Crystal; Space group; Case; Functional; Remark; Result; experimental value
NbS2; P63/mmc, no. 194; two-dimensional crystal, 1 layer thick; PBE+D3(BJ); -; "mean nearest-neighbour (NN) spacing 2.474 Å; thickness d from the bottommost to the topmost atom 3.133 Å; unit cell dimension a 3.316 Å"; -
Pb2STe (11-20); P3m1, no. 156; 8.6 Å thick film; GGA-PBEsol; -; surface energy γ 0.30 J m⁻²; -
InGaAl2O6; Cm, no. 8; neutral In on the Al site (6-fold site), 30-site supercell; WC; -; "calculated largest E_g near the Fermi energy 2.344 eV; calculated HOMO-LUMO energy gap ΔE_HL 2.344 eV"; -
IrCoCuAl3; P4mm, no. 99; -; GGA-PBEsol; -; "mean density of states in a window of roughly ±0.4 eV centred on E_F 0.296 states/eV per atom; near-E_F spin polarization 1.41 %; highest spin magnetic moment among all atomic sites 0.389 Bohr magnetons"; -
HfSi3O8; P2, no. 3; neutral Si vacancy (site 3 of 3), 24-site supercell; WC; -; "total spin magnetic moment of the cell 4 Bohr magnetons; highest spin magnetic moment among all atomic sites 0.415 Bohr magnetons"; -
MgHgS2; P-4m2, no. 115; -; HSE06 hybrid DFT; -; "calculated largest E_g near the Fermi energy 2.103 eV; calculated HOMO-LUMO energy gap ΔE_HL 2.103 eV"; -
alpha-SnSe; Pnma; sheet, 1 layer; HSE06@PBE; -; calculated E_g 1.55 eV; SnSe (alpha phase monolayer, staggered black-phosphorus type, Pnma): band gap 2.12 eV (monolayer, film, 4.2 K, scanning tunneling spectroscopy)
W2Mo2STe7; Pm; -; PBE+D3(BJ); -; atomic volume 23.6 Å³/atom; -
TaSe2; P63/mmc, no. 194; two-dimensional crystal, 2 layers thick; PBE+D3(BJ); -; work function Φ 5.39 eV; TaSe2 (P63/mmc): work function 5.5 eV (film, 4 layers, in-situ ultraviolet photoemission)
Ga4Al4SiGe3O20; P1, no. 1; -; MACE-MPA-0 (machine-learned potential); -; E_form -2.41 eV atom⁻¹; -
AuCu5Sn6; P-3m1; -; r2SCAN meta-GGA; doubtful: it includes the strain energy of another functional's geometry; E_form -0.02 eV atom⁻¹; -
LaPt2Si; R-3m; neutral La vacancy, 32-atom cell, from the pure elements; GGA-PBEsol; -; ΔE_f 4.63 eV; -
SnSi3; P3m1, no. 156; neutral Si vacancy (next to 1 Si and 3 Sn), 36-site supercell; HSE06 hybrid DFT; doubtful; total spin magnetic moment of the cell 0.000 Bohr magnetons; -
4H-SiC; -; Sb at the Si position (site 2 of 2), substitution level 1/16; PET-MAD-S 1.6 (machine-learned potential); -; ΔE_sub 3.84 eV; -
AlGa3N4; Cm; (010) surface, 6.3 Å film; GGA-PBEsol; -; surface energy γ 1.98 J m⁻²; -
PtCdAl4; R-3m, no. 166; -; PET-OMat-S (machine-learned potential); -; E_form -0.35 eV atom⁻¹; -